| Crystal | Symmetry | Case | Method | Remark | Result | lab value |
|---|---|---|---|---|---|---|
| ordered CdMnSe₀.₅Te₁.₅ | #156 | - | DFT-r2SCAN | not the ground state | crystal density 5.176 g cm⁻³; mean NN distance 2.721 angstrom; cell parameter a 4.490 angstrom; unit cell dimension c 14.63 angstrom; average distance from the Mn site to its 4 nearest neighbors 2.713 angstrom | - |
| Ni₂PtIrSi₂ | #99 | - | SevenNet-l3i5 (machine-learned potential) | - | average volume per atom 12.8 Å^3/atom | - |
| Zn₅MgSe₆ | #156 | in the unit cell of MgZn₅S₆ | evGW@r²SCAN | - | calculated energy gap 3.84 eV | - |
| Ga₃ZnN₄ | #215 | - | MS2 | doubtful: it includes the strain energy of another functional's geometry | formation energy referenced to the F4̄3m phases of ZnN and GaN 32.38 meV atom⁻¹ | - |
| Nb₂Mg₃O₈ | #12 | - | DFT-HSE06 | - | calculated energy gap 6.08 eV | - |
| Pt₅ZrAs | #123 | - | PET-OMat-S (machine-learned potential) | without LO-TO splitting | maximum zone-center phonon frequency (no LO-TO splitting) 226 cm^-1 | - |
| B2CO | I-42d | at 2.5 GPa | DFT-r2SCAN | - | average volume per atom 6.4 Å^3/atom | - |
| SnZrS₃Se | #156 | - | rVV10 | - | lowest zone-center optical phonon frequency (negative if imaginary) 25.21 cm^-1 | - |
| NiMoTi₂ | #225 | - | DFT-HSE06 | - | DOS within ~0.2 eV of EF 0.332 states/eV per atom; mean carrier speed at the Fermi energy 4.349 10⁵ m/s | - |
| GaSn₂CuO₄ | #12 | uniaxially strained by +2% along [001] | optB88-vdW | - | average volume per atom 15.2 Å^3/atom | - |
| TiSSe | P3m1 | - | r²SCAN+D3(BJ) | - | DOS within ~0.2 eV of EF 0.204 states/eV per atom | - |
| ordered Ga₀.₆Al₀.₄P₀.₆Sb₀.₄ | #44 | (001) biaxial strain, ε∥ = -3%, ε⊥ = 0 | DFT-r2SCAN | - | calculated minimum direct band gap 0.478 eV | - |
| alpha-VIr | Cmmm | -1.5% uniaxial strain along [100] | DFT-r2SCAN | - | lowest zone-center optical phonon frequency (negative if imaginary) 121.0 cm^-1 | - |
| PdCu₂V | #139 | - | SevenNet-0 (machine-learned potential) | - | formation energy per atom -0.07 eV atom⁻¹ | - |
| Al₂Mo₃Ta₃C₄ | #164 | - | DFT-PBEsol | - | c33 377.8 GPa; c44 161.1 GPa; Voigt-Reuss-Hill Poisson ratio ν_VRH 0.248; longitudinal sound speed in the polycrystalline material 6.440 km/s; vt (polycrystal) 3.727 km/s; ΘD (elastic) 528.9 K | - |
| WMoAgCs₃O₈ | #156 | - | DFT-r2SCAN | - | calculated energy gap 4.07 eV | - |
| Nb2Ta4Mo3 | P-3m1 | - | r²SCAN+SOC | - | formation energy per atom -0.09 eV atom⁻¹ | - |
| Hg₅MgSe₄Te₂ | #157 | - | SevenNet-l3i5 (machine-learned potential) | - | Hill shear modulus 10.00 GPa; VRH-averaged elastic modulus E 27.55 GPa; c11 50.90 GPa; c12 34.51 GPa; c13 26.99 GPa; c33 59.48 GPa | - |
| BiLiS₂ | #166 | -1.5% (0001) biaxial strain | r²SCAN+D4 | - | energy difference ΔE with respect to the unstrained lattice 3.553 meV atom⁻¹; half-trace of the in-plane stress tensor (compression negative) -1.819 GPa | - |
| In4Br3Cl | Cm | - | DFT-HSE06 | - | longitudinal sound speed in the polycrystalline material 2.002 km/s; vt (polycrystal) 1.131 km/s; ΘD (elastic) 116.3 K | - |
| AlInScN₃ | #156 | 8 GPa | DFT-r2SCAN | - | cell parameter a 3.094 angstrom; unit cell dimension c 7.560 angstrom; crystal density 6.063 g cm⁻³; mean NN distance 2.153 angstrom; d_min(In–first shell) 2.253 angstrom; distance from In to its farthest first-shell neighbor 2.285 angstrom | - |
| full-Heusler SnPd₂Y | - | 10 GPa | AM05 | - | DOS within ~0.2 eV of EF 0.495 states/eV per atom; mean carrier speed at the Fermi energy 4.963 10⁵ m/s | - |
| ZrAg5 | Cmmm | on the lattice of ZrPd5 | DFT-r2SCAN | - | calculated energy gap 0.00 eV | - |
| YNaSe₂ | #166 | - | DFT-PBEsol | - | average volume per atom 24.9 Å^3/atom | - |
| AlSb (aluminum antimonide) | - | -2.4% (001) biaxial strain | rSCAN | - | average volume per atom 28.8 Å^3/atom | unstrained AlSb (F-43m): volume = 28.86 Å³/atom (diffraction) |
| isoferroplatinum (FePt₃) | - | - | EAM (force field) | - | average volume per atom 13.9 Å^3/atom | volume = 14.42 Å³/atom (diffraction) |
| BiInHgSe | #160 | - | PET-OMAD-S (machine-learned potential) | - | Hill shear modulus 11.54 GPa; VRH-averaged elastic modulus E 31.47 GPa; c11 57.11 GPa; c12 29.06 GPa; c13 27.01 GPa; c33 66.12 GPa | - |
| NiAs-type SnPt | - | - | DFT (LDA) | - | DOS within ~0.2 eV of EF 0.379 states/eV per atom; mean carrier speed at the Fermi energy 9.486 10⁵ m/s | - |
| PF5 | P63/mmc | at 1 GPa | rVV10 | - | lowest zone-center optical phonon frequency (negative if imaginary) 40.83 cm^-1 | - |
| L12 Fe3Pt | Pm-3m | -2.4% biaxial strain in the (110) plane | DFT-PBEsol | without LO-TO splitting | maximum zone-center phonon frequency (no LO-TO splitting) 311 cm^-1 | - |
| MnCuAs | #129 | -1% (001) biaxial strain | CHGNet 0.3.0 (machine-learned potential) | not the ground state | energy difference ΔE with respect to the unstrained lattice 0.967 meV atom⁻¹; half-trace of the in-plane stress tensor (compression negative) -0.995 GPa | - |
| KPbIrH6 | P3m1 | - | rMGGAC | - | calculated energy gap 2.37 eV | - |